DFT results

DFT (LDA) run on tetragonal Sr2TiNbO6 (strontium titanium niobium oxide) (space group P4/mmm, no. 123) finished: elastic constant C33 = 398.9 GPa, elastic constant C44 = 89.71 GPa
DFT-r2SCAN run on trigonal Tl2TiF6 (thallium titanium fluoride) (space group P-3m1, no. 164) finished: elastic constant C33 = 45.56 GPa, elastic constant C44 = 13.71 GPa, Poisson's ratio (Hill average) = 0.353, longitudinal speed of sound in a polycrystal = 2.811 km/s, transverse speed of sound in a polycrystal = 1.338 km/s, elastic Debye temperature = 177.8 K
DFT-PBEsol run on rhombohedral ThB2C (space group R-3m, no. 166) finished: elastic constant C33 = 346.3 GPa, elastic constant C44 = 94.44 GPa, Poisson's ratio (Hill average) = 0.224, longitudinal speed of sound in a polycrystal = 6.319 km/s, transverse speed of sound in a polycrystal = 3.768 km/s, elastic Debye temperature = 541.0 K
DFT-PBE run on rhombohedral ScAlO3 (scandium aluminum oxide) (space group R32, no. 155) finished: elastic constant C33 = 310.4 GPa, elastic constant C44 = 94.41 GPa, Poisson's ratio (Hill average) = 0.284, longitudinal speed of sound in a polycrystal = 9.269 km/s, transverse speed of sound in a polycrystal = 5.094 km/s, elastic Debye temperature = 776.8 K; vs experimental value: ScAlO3 (Pnma): longitudinal speed of sound 9.25 km/s (polycrystal, bulk density 4.15 g/cm3); ScAlO3 (perovskite, Pnma): transverse speed of sound 5.72 km/s (isotropic aggregate)
PBE+D3(BJ) run on Mg2PBr (space group R3m) finished: elastic constant C33 = 36.48 GPa, elastic constant C44 = 8.02 GPa
GFN1-xTB (tight binding) run on trigonal GeSi5C6 (space group P3m1, no. 156) finished: elastic constant C33 = 432.0 GPa, elastic constant C44 = 112.3 GPa
DFT-r2SCAN run on D022 VAl3 finished: elastic constant C33 = 287.8 GPa, elastic constant C44 = 115.8 GPa, Poisson's ratio (Hill average) = 0.171, longitudinal speed of sound in a polycrystal = 8.598 km/s, transverse speed of sound in a polycrystal = 5.414 km/s, elastic Debye temperature = 729.1 K
DFT-PBE run on 4H-ZnS, initialized in form 1 of P63mc finished: elastic constant C33 = 134.6 GPa, elastic constant C44 = 28.27 GPa, energy relative to the wurtzite structure = -1.40 meV/atom
DFT-PBE run on tetragonal Ba2HfO4 (barium hafnium oxide) (space group I4/mmm, no. 139) finished: elastic constant C33 = 183.0 GPa, elastic constant C44 = 46.24 GPa
DFT-PBEsol run on rutile NbO2 (space group P42/mnm, no. 136) finished: elastic constant C33 = 363.0 GPa, elastic constant C44 = 92.16 GPa, Poisson's ratio (Hill average) = 0.329, longitudinal speed of sound in a polycrystal = 8.065 km/s, transverse speed of sound in a polycrystal = 4.076 km/s, elastic Debye temperature = 600.0 K; vs experimental value: NbO2 (low-temperature phase (distorted rutile), I41/a): Debye temperature 596 K (from elastic constants); NbO2 (tetragonal, I41/a): Poisson's ratio 0.318 (298 K, Hill average from single-crystal constants, ultrasonic pulse), longitudinal speed of sound 7.832 km/s (296 K, Hill average from single-crystal constants, ultrasonic pulse), transverse speed of sound 4.069 km/s (298 K, Hill average from single-crystal constants, ultrasonic pulse)
DFT-PBEsol run on rhombohedral Al4Ta3C6 (aluminum tantalum carbide) (space group R-3m, no. 166) finished: elastic constant C33 = 428.6 GPa, elastic constant C44 = 147.1 GPa
DFT-PBEsol run on trigonal Sr3Al3Si2TaO14 (space group P321, no. 150), with the lattice vectors of Sr3Ga3Si2TaO14 finished: elastic constant C33 = 185.3 GPa, elastic constant C44 = 54.92 GPa, Poisson's ratio (Hill average) = 0.263, longitudinal speed of sound in a polycrystal = 5.940 km/s, transverse speed of sound in a polycrystal = 3.367 km/s, elastic Debye temperature = 473.0 K
DFT-PBE run on tetragonal NaBiTi2O6 (sodium bismuth titanium oxide) (space group P4mm, no. 99) finished: elastic constant C33 = 47.50 GPa, elastic constant C44 = 6.41 GPa, Poisson's ratio (Hill average) = 0.345
DFT-PBE run on trigonal Ge3C (space group P3m1, no. 156) finished: elastic constant C33 = 211.2 GPa, elastic constant C44 = 48.95 GPa
DFT-PBE run on rhombohedral K4ZnSbAs (space group R3m, no. 160) finished: elastic constant C33 = 34.59 GPa, elastic constant C44 = 3.19 GPa
PBE+D3(BJ) run on rutile GeO2 (space group P42/mnm, no. 136) finished: elastic constant C33 = 508.7 GPa, elastic constant C44 = 136.8 GPa, Poisson's ratio (Hill average) = 0.255, longitudinal speed of sound in a polycrystal = 7.975 km/s, transverse speed of sound in a polycrystal = 4.571 km/s, elastic Debye temperature = 711.7 K; vs experimental value: C33 599.4 GPa (rutile structure, 298 K), C44 161.5 GPa (single crystal, ultrasonics), Poisson's ratio 0.26 (tetragonal, isotropic average), longitudinal speed of sound 8.56 km/s (rutile, 293 K, Hill average of single-crystal elastic constants, ultrasonic pulse), transverse speed of sound 4.9 km/s (rutile, 298 K), Debye temperature 870 K (tetragonal)